MnS [I-4m2] by GGA-PBEsol -> volume per atom 19.2 Å^3/atom; vs measured: MnS (F-43m): volume = 21.95 Å³/atom (diffraction)
SrNb2O6 [P-31m] by rSCAN -> volume per atom 14.3 Å^3/atom; vs measured: SrNb2O6 (P21/c): volume = 13.18 Å³/atom (diffraction)
MgGeO3 [R3] by GGA-PBEsol -> volume per atom 9.6 Å^3/atom; vs measured: MgGeO3 (C2/c): volume = 10.88 Å³/atom (293 K, diffraction)
InNiY [P-62m, No. 189] by SevenNet-l3i5 (machine-learned potential) -> volume per atom 20.4 Å^3/atom
TiRu2Ni [P4/mmm] by MACE-MPA-0 (machine-learned potential) -> volume per atom 13.4 Å^3/atom
ZnGeSb2 [R3m, No. 160] by GGA-PBEsol -> volume per atom 28.1 Å^3/atom
W2AlC [P63/mmc] by HSE06 hybrid DFT -> volume per atom 13.1 Å^3/atom
NdAlSi2 [P-3m1], +0.8% biaxial strain in the (0001) plane by GAM -> volume per atom 20.3 Å^3/atom
SnGe2 [P6222, No. 180] by GGA-PBEsol -> volume per atom 21.2 Å^3/atom
GeSi5 [P2/c, No. 13], under biaxial strain of +2% in the (001) plane by MS2 -> volume per atom 20.9 Å^3/atom
Pd2Pt5In [I4/mmm, No. 139] by r2SCAN meta-GGA -> volume per atom 15.6 Å^3/atom
Nb2WMo [Fm-3m] by MS1 -> volume per atom 16.6 Å^3/atom
Al2CoIr2VTi2 [P-4m2, No. 115], ordered P-4m2 structure with 33% unlike-atom pairs by r2SCAN meta-GGA -> volume per atom 13.9 Å^3/atom
Cu3CrLa2P4 [P-4m2, No. 115] by WC -> volume per atom 16.6 Å^3/atom
Y3Co7Cu2 [R-3m] by HSE06 hybrid DFT (remark: doubtful) -> volume per atom 16.2 Å^3/atom
Ta6V2HfC6 [Immm, No. 71] by GGA-PBEsol -> volume per atom 12.4 Å^3/atom
μ-Co6Nb7 by GAM -> volume per atom 14.3 Å^3/atom
C7H8N4Te [P21, No. 4], under biaxial strain of -3% in the (010) plane by r2SCAN+D3(BJ) -> volume per atom 10.8 Å^3/atom
C4N5S3 [P-1, No. 2], P = 3 GPa by DFT-LDA -> volume per atom 11.0 Å^3/atom; vs measured: C4N5S3 (P-1) at ambient pressure: volume = 14.26 Å³/atom (293 K, diffraction)
Y3GaSe2 [Immm] by r2SCAN meta-GGA -> volume per atom 24.6 Å^3/atom
Al3PtW2 [R-3m, No. 166] by GGA-PBEsol -> volume per atom 14.5 Å^3/atom
beta′-MoO3 [P21/c] by GGA-PBEsol -> volume per atom 13.6 Å^3/atom; vs measured: volume = 13.34 Å³/atom (diffraction)
AlNiCo2 [P4/mmm, No. 123] by HSE06 hybrid DFT -> volume per atom 11.7 Å^3/atom
LaBi2O4Cl [P4/mmm], +0.5% biaxial strain in the (001) plane by CHGNet 0.3.0 (machine-learned potential) -> volume per atom 18.5 Å^3/atom
CdSc4Sb4Se [R3m] by r2SCAN meta-GGA -> volume per atom 34.5 Å^3/atom
B3AlAs4 [Amm2, No. 38] by PBEsol+D3 -> volume per atom 15.7 Å^3/atom
ZnCu3Au4 [I4/mmm, No. 139] by r2SCAN meta-GGA -> volume per atom 14.8 Å^3/atom
BaSbAsO6 [P-31m, No. 162] by GGA-PBEsol -> volume per atom 14.8 Å^3/atom
CS2 [P63/mmc, No. 194] by r2SCAN+D3(BJ) -> volume per atom 13.7 Å^3/atom
N2S7 [P-1] by rev-vdW-DF2 -> volume per atom 20.7 Å^3/atom
MgNiC2O6 [R-3] by BLYP -> volume per atom 9.7 Å^3/atom
Sn5AuMn4 [P4/mmm, No. 123] by GGA-PBEsol -> volume per atom 17.7 Å^3/atom